DFT results

[DFT-PBE] wurtzite OZn: V/N = 12 Å³ per atom [experiment: volume = 11.90 Å³/atom (298 K, diffraction)]
[DFT (LDA)] O8Si3Zr (space group No. 160): V/N = 20 Å³ per atom
[SCC-DFTB (tight binding)] face-centered cubic Ag: V/N = 19 Å³ per atom [experiment: volume = 17.05 Å³/atom (293 K, diffraction)]
[DFT (LDA)] Ba3BiNaO6 (space group No. 167), ε_[1-100] = +2%, uniaxial: V/N = 17 Å³ per atom
[DFT-r2SCAN] rock-salt HgTe (space group No. 225): V/N = 28 Å³ per atom [experiment: HgTe (F-43m): volume = 33.70 Å³/atom (diffraction)]
[DFT-PBEsol] AlN3ScY (space group No. 44): V/N = 11 Å³ per atom
[PET-OMAD-S+D3(BJ) (machine-learned potential)] Li3O4V (space group No. 62), ε_[001] = -1.5%, uniaxial: V/N = 10 Å³ per atom [experiment: unstrained Li3O4V (Pmn21): volume = 10.65 Å³/atom (diffraction)]
[PET-MAD-S 1.6 (machine-learned potential)] ScN (space group P63/mmc): V/N = 13 Å³ per atom [experiment: ScN (Fm-3m): volume = 11.46 Å³/atom (diffraction)]
[DFT-PBEsol] NiSc3Si3 (space group No. 12), -4.5% (001) biaxial strain: V/N = 15 Å³ per atom
[DFT-PBEsol] K2PdC2 (space group P-3m1): V/N = 23 Å³ per atom
[PBE+D3] Ag2Li2SeTe (space group No. 99): V/N = 20 Å³ per atom
[DFT (LDA)] CuPt-ordered AsGa2P: V/N = 21 Å³ per atom